In experiments on H2Hf (I4/mmm), the formation enthalpy is -133 kJ/mol (298 K). Calculations on tetragonal H2Hf with PBEsol yield a formation energy of -0.6 eV/atom.
Measurements on Si3N4 (Fd-3m) find a formation enthalpy of -776 kJ/mol (powder, oxide melt drop solution calorimetry). Calculations on γ-Si3N4 (Fd-3m) with PBEsol yield a formation energy of -1.1 eV/atom.
With r2SCAN, we obtain for CaMnS3 (P63mc) (remark: doubtful: it includes the strain energy of another functional's geometry) a formation energy of -1.2 eV/atom.
With PBE, we obtain for Pd2Pb3 (P-3m1) (remark: doubtful: it includes the strain energy of another functional's geometry) a formation energy of -0.1 eV/atom.
With LDA, we obtain for AgCu4Al5 (C2/m) (remark: doubtful: it includes the strain energy of another functional's geometry) a formation energy of -0.2 eV/atom.
With r2SCAN, we obtain for Ta2VC3 (P-3m1) (remark: doubtful: it includes the strain energy of another functional's geometry) a formation energy of -0.6 eV/atom.
With PET-OMAD-S (machine-learned potential), we obtain for As5Ga4In3N2 (R3m, rhombohedral) a formation energy of -0.1 eV/atom.
Calculations on MoS8VW2 (Pmm2, orthorhombic) with optB88-vdW (remark: doubtful: it includes the strain energy of another functional's geometry) yield a formation energy of -1.0 eV/atom.
Calculations on SrNaInHg (P4/nmm) with PBEsol yield a formation energy of -0.3 eV/atom.
With r2SCAN+D3(BJ)-ATM+SOC, we obtain for TiPtSi (Pnma) (remark: doubtful: it includes the strain energy of another functional's geometry) a formation energy of -1.1 eV/atom.
Calculations on ReS4W (P-6m2, hexagonal) with LDA (remark: doubtful: it includes the strain energy of another functional's geometry) yield a formation energy of -0.7 eV/atom.
Calculations on GaLa2Ni8Zn (P-6m2, hexagonal) with r2SCAN yield a formation energy of -0.3 eV/atom.
Calculations on Al3Cu3Pt2 (P-6m2, hexagonal) with SevenNet-l3i5 (machine-learned potential) yield a formation energy of -0.5 eV/atom.
Calculations on BCCoCu (Amm2, orthorhombic) with PBEsol yield a formation energy of 0.3 eV/atom.
With PBE, we obtain for TbMn2OsSi4 (Cmcm) a formation energy of -0.5 eV/atom.
Calculations on Zn2CdHgTe4 (P-42m) with PET-OMat-S (machine-learned potential) yield a formation energy of -0.4 eV/atom.